Simulation summary

Calculations on IrCu₃N (Pm-3m) with SevenNet-0 (machine-learned potential) yield a minimum optical phonon frequency ω_min at the Γ point (imaginary modes negative) of 84.76 cm-1.
With SevenNet-l3i5 (machine-learned potential), we obtain for AlGaSnO5 (P2/m) a V/N of 11.7 Å³ per atom.
With DFT (r2SCAN), we obtain for K2PbCuCl6 (Fm-3m) a density of 3.390 g/cm^3, an average distance from each atom to its closest neighbor of 2.699 Å, an a-axis lattice constant of 10.32 Å and a mean Cl-site bond distance (CN = 2) of 2.581 Å.
With revPBE, we obtain for Ti₃Ni₃SiGe₂ (P-62m) a V/N of 14.0 Å³ per atom.
With r2SCAN+rVV10, we obtain for calcite-type CdCO₃ a directionally averaged hole effective mass (harmonic mean) of 1.776 m0.
Calculations on HfNb5N6 (Cmmm) with DFT (PBE) yield an E_f of -1.13 eV/atom.
With DFT (PBE), we obtain for Cs₃Ag₂Cl₅ (P4/mmm) an effective mass of electrons of 0.48 m0.
With DFT (PBE), we obtain for TaNbCN (P-6) (+1.5% biaxial strain in the (11-20) plane) a V/N of 12.1 Å³ per atom.
Calculations on Ba₂CeMoS₆ (P4/mmm) with DFT (PBEsol) yield a V/N of 25.1 Å³ per atom.
As measured, unstrained AlAs (zincblende, F-43m) has an electron mass of 0.35 m_e (300 K). With RPBE, we obtain for zinc-blende AlAs (F-43m) (-1.5% uniaxial strain along [111]) (remark: doubtful: the result may have an error that comes from the set-up or the analysis) an effective mass of electrons of 0.32 m0.
Calculations on ordered Pd₂Si₀.₅Ge₀.₅ (P-6m2) with DFT (r2SCAN) yield a mean density of states in a window of roughly ±0.2 eV centred on E_F of 0.433 states/eV per atom.
Calculations on 1T-HfS2 (P-3m1) (+3% biaxial strain in the (0001) plane) with MACE-MPA-0+D3(BJ) (machine-learned potential) yield a minimum optical phonon frequency ω_min at the Γ point (imaginary modes negative) of 155.3 cm-1.
In experiments on Bi2S3 (Pnma), the volume is 25.35 Å³/atom (diffraction). With r2SCAN+D3(BJ), we obtain for bismuthinite (Bi₂S₃) (Pnma) a V/N of 25.0 Å³ per atom.
Calculations on Mg₃Mn₂In (Fd-3m) with DFT (PBE) yield an E_f of 0.13 eV/atom.
With DFT (PBE), we obtain for erniggliite (Tl₂As₂SnS₆) (remark: doubtful) a total (electronic + ionic) dielectric constant of 18.8.
With DFT (PBE), we obtain for Nb₈C₃N₅ (Pmmm) an a-axis lattice constant of 3.135 Å, a b of 4.425 Å, a c of 12.69 Å, a density of 8.010 g/cm^3, an average distance from each atom to its closest neighbor of 2.193 Å and a distance from niobium to the closest atom in its first coordination shell of 2.152 Å.
Calculations on an atomically thin sheet of AlN with PW91 yield an E_vac − E_VBM of 5.37 eV.
In experiments on unstrained CsHSO4 (P21/c), the volume is 16.31 Å³/atom (diffraction). Calculations on monoclinic CsHSO₄ (-1% biaxial strain in the (100) plane) with PBE+D3(BJ) yield a V/N of 15.7 Å³ per atom.
With DFT (PBE), we obtain for Hf₂Zr₄CB₅ (P3m1) a mean density of states in a window of roughly ±0.4 eV centred on E_F of 0.511 states/eV per atom.
With PET-OMat-S (machine-learned potential), we obtain for HfTaCSi (R3m) an incompressibility of 177 GPa.
Calculations on rutile FeF₂ (P4₂/mnm) with DFT (r2SCAN) yield a calculated smallest direct gap of 1.268 eV.
Calculations on W2S3Se (Cm) (-1% biaxial strain in the (100) plane) with PBE+D3(BJ) yield a V/N of 17.7 Å³ per atom.
Calculations on C15 ZrZn₂ (Fd-3m) with r2SCAN+SOC yield a minimum optical phonon frequency ω_min at the Γ point (imaginary modes negative) of 107.8 cm-1.
Calculations on Ca₂HfZrO₆ (Fm-3m) with DFT (PBE) yield a V/N of 14.0 Å³ per atom.